Benchmark for Ba2N (R-3m)

### Lattice constant a
| source | value | notes |
|---|---|---|
| lab | 4.029 Å | 293 K |
| r2SCAN+D3(BJ) | 3.985 Å | calculated |
| DFT-r2SCAN | 4.011 Å | calculated |
| DFT-PBE | 4.025 Å | calculated |
| rev-vdW-DF2 | 3.963 Å | calculated |
| DFT-PBEsol | 3.941 Å | calculated |

### Bulk modulus
| source | value | notes |
|---|---|---|
| lab | 21 GPa | synchrotron powder XRD in a diamond-anvil cell at room temperature |
| r2SCAN+rVV10 | 21 GPa | calculated |

### Volume
| source | value | notes |
|---|---|---|
| lab | 35.03 Å³/atom | 293 K, diffraction |
| SOGGA | 32.86 Å³/atom | calculated |
| PET-OMAD-S (machine-learned potential) | 34.4 Å³/atom | calculated |
| DFT-PBE | 35.42 Å³/atom | calculated |
| r2SCAN+D3 | 34.77 Å³/atom | calculated |
| AM05 | 32.62 Å³/atom | calculated |
| r2SCAN+D3(BJ) | 34.66 Å³/atom | calculated |
| DFT-PBEsol | 33.58 Å³/atom | calculated |
| r2SCAN+rVV10 | 34.69 Å³/atom | calculated |
| vdW-DF-cx | 33.24 Å³/atom | calculated |
| optB88-vdW | 33.23 Å³/atom | calculated |
| HSE06+D3(BJ) | 32.95 Å³/atom | calculated |
| rSCAN | 35.49 Å³/atom | calculated |
| DFT-r2SCAN | 35.57 Å³/atom | calculated |
| DFT (LDA) | 30.94 Å³/atom | calculated |